Simulation summary

[PET-OMAD-S (machine-learned potential)] ZrSiC2 in P3m1: volume per atom = 13.2 Å3/atom
[r2SCAN+D3(BJ)] Cs₂SiF₆ in Fm3̄m, -1% [111] uniaxial strain: volume per atom = 19.0 Å3/atom; vs experiment: unstrained Cs2SiF6 (Fm-3m): volume 19.52 Å³/atom (diffraction)
[CHGNet 0.3.0 (machine-learned potential)] CaCu5-type LaCu5 in P6/mmm: volume per atom = 15.8 Å3/atom
[LDA] CuPt-ordered In2PAs in R3m, +0.5% uniaxial strain along [0001]: volume per atom = 26.3 Å3/atom
[PBE] VHfN₂ in P6̄m2: volume per atom = 10.2 Å3/atom
[r²SCAN] V₂TaCN₂ in Amm2, under biaxial strain of -2.4% in the (001) plane: volume per atom = 9.2 Å3/atom
[vdW-DF-cx] tetragonal GeS₂ in I4̄2d: volume per atom = 22.6 Å3/atom; vs experiment: volume 22.88 Å³/atom (diffraction)
[PBEsol] PbSrHfSnO6 in P4/mmm: volume per atom = 13.7 Å3/atom
[rev-vdW-DF2] Na3SbS4 in I-43m, -2% uniaxial strain along [111] (remark: doubtful: the differences between the cells may be largely numerical noise or rounding): volume per atom = 22.9 Å3/atom; vs experiment: unstrained Na3SbS4 (P-421c): volume 23.39 Å³/atom (diffraction)
[SevenNet-l3i5 (machine-learned potential)] NbTiC₂ in R3̄m: volume per atom = 10.8 Å3/atom
[PET-OMat-S (machine-learned potential)] TaAlO₄ in Cmmm, 15 GPa: volume per atom = 10.0 Å3/atom; vs experiment: TaAlO4 (C2/m) at ambient pressure: volume 11.73 Å³/atom (diffraction)
[LAK] BiO₂ in P4₂/mnm: volume per atom = 15.9 Å3/atom; vs experiment: BiO2 (P21/m): volume 23.80 Å³/atom (298 K, diffraction)
[r²SCAN] CuKRbBr₄ in I4̄m2: volume per atom = 37.8 Å3/atom
[PBEsol] SnTiSrBaO₆ in F4̄3m: volume per atom = 13.0 Å3/atom
[PBEsol] TaSbO in P2₁/c: volume per atom = 17.4 Å3/atom
[PET-OMat-S (machine-learned potential)] HgCdS₂ in P3m1: volume per atom = 26.6 Å3/atom
[PBEsol] Zn₂La in P6/mmm: volume per atom = 21.5 Å3/atom; vs experiment: Zn2La (Imma): volume 23.00 Å³/atom (diffraction)
[PBE] Cd₅S₃Se₂ in R3m: volume per atom = 27.6 Å3/atom
[MACE-MPA-0 (machine-learned potential)] VGe₃ in Pm3̄n, +1.6% [111] uniaxial strain: volume per atom = 15.6 Å3/atom
[SevenNet-0 (machine-learned potential)] MnSiO3 in R-3: volume per atom = 9.9 Å3/atom; vs experiment: MnSiO3 (P-1): volume 11.60 Å³/atom (diffraction)
[MACE-MPA-0 (machine-learned potential)] TiHfC₂ in P6̄m2 (remark: doubtful: it relaxed to a cell whose proportions differ from the given one's by over 8%): volume per atom = 11.5 Å3/atom
[PBE+D4] AlCuCl₄ in P2/m, -1.2% [100] uniaxial strain: volume per atom = 20.5 Å3/atom; vs experiment: unstrained AlCuCl4 (Pna21): volume 25.06 Å³/atom (293 K, diffraction)
[PBE] MgZnSn2O6 in R3: volume per atom = 11.8 Å3/atom
[SevenNet-0 (machine-learned potential)] Cu₃Ni₃Co₂ in P4mm, under biaxial strain of +1% in the (110) plane: volume per atom = 11.2 Å3/atom